Simulation summary

## hexagonal Hf₂W₂CN₃ (P6̄m2)
PET-OMat-S (machine-learned potential) results
average volume per atom: 11 Å³ per atom

## cubic Mn (Fm3̄m)
LAK results
average volume per atom: 11 Å³ per atom
observed: Mn (I-43m): volume = 12.21 Å³/atom (298 K, diffraction)

## SnSi5C6 (P3m1)
PET-MAD-S 1.6 (machine-learned potential) results
average volume per atom: 11 Å³ per atom

## hexagonal ordered W₀.₅Mo₀.₅Co₃ (P6̄m2)
GGA-PBEsol results
average volume per atom: 11 Å³ per atom

## orthorhombic WMoS₃O (Amm2)
GGA-PBEsol results
average volume per atom: 16 Å³ per atom

## tetragonal Co₃Pt₂Pd (P4/mmm), +0.8% axial strain in the [110] direction
GGA-PBEsol results
average volume per atom: 13 Å³ per atom

## simple cubic Se (Pm3̄m)
PET-OMat-S (machine-learned potential) results
average volume per atom: 23 Å³ per atom
observed: Se (P21/c): volume = 30.13 Å³/atom (diffraction)

## L12 Pt₃Zn (Pm3̄m)
TPSS results
average volume per atom: 15 Å³ per atom
observed: volume = 14.75 Å³/atom (diffraction)

## rhombohedral Y₂Ga₃N₅ (R3̄m)
MACE-MPA-0 (machine-learned potential) results
average volume per atom: 12 Å³ per atom

## rhombohedral YLu₂AlN₄ (R3m)
SevenNet-l3i5 (machine-learned potential) results
average volume per atom: 13 Å³ per atom

## monoclinic ordered Sn₀.₁₂₅Si₀.₈₇₅ (Cm)
GGA-PBEsol results
average volume per atom: 22 Å³ per atom

## rhombohedral NbWAl₁₀ (R3̄), +2% axial strain in the [0001] direction
GGA-PBEsol results
average volume per atom: 16 Å³ per atom

## orthorhombic TbCr₄P₂ (Pnnm)
GGA-PBE results
average volume per atom: 14 Å³ per atom

## 15R-SiC (R3m)
PW91 results
average volume per atom: 11 Å³ per atom
observed: SiC (P3m1): volume = 10.34 Å³/atom (diffraction)

## orthorhombic ordered Mg₀.₂₅Cd₀.₇₅Se (Amm2), +1.5% axial strain in the [100] direction
r²SCAN results
average volume per atom: 28 Å³ per atom

## Ba2FeNbO6 (P4/mmm)
GGA-PBEsol results
remark: not the ground state
average volume per atom: 13 Å³ per atom

## B2 YMg
rSCAN results
average volume per atom: 28 Å³ per atom
observed: volume = 27.20 Å³/atom (diffraction)

## trigonal GeBi₃InTe₇ (P3m1), under an applied pressure of 2 GPa
rVV10 results
average volume per atom: 32 Å³ per atom

## fluorite-type PtAl₂ (Fm3̄m)
WC results
average volume per atom: 17 Å³ per atom
observed: volume = 17.20 Å³/atom (diffraction)

## VZrS2Se2 (P-3m1), -1.5% biaxial strain in the (0001) plane
PBE+D3(BJ) results
average volume per atom: 20 Å³ per atom

## hexagonal ordered GaSe₀.₅S₀.₅ (P6̄m2), 33% unlike-species pairs, P6̄m2 ordering
PET-OMAD-S+D3(BJ) (machine-learned potential) results
average volume per atom: 21 Å³ per atom

## TiSbI (P3m1), at 1 GPa
r²SCAN+rVV10 results
average volume per atom: 28 Å³ per atom

## rhombohedral Ti₄MoN₅ (R3̄m), -1.5% axial strain in the [0001] direction
GGA-PBEsol results
average volume per atom: 9 Å³ per atom

## TiSnO4 (Pnc2), -0.8% uniaxial strain along [010]
rigid-ion Morse (force field) results
average volume per atom: 11 Å³ per atom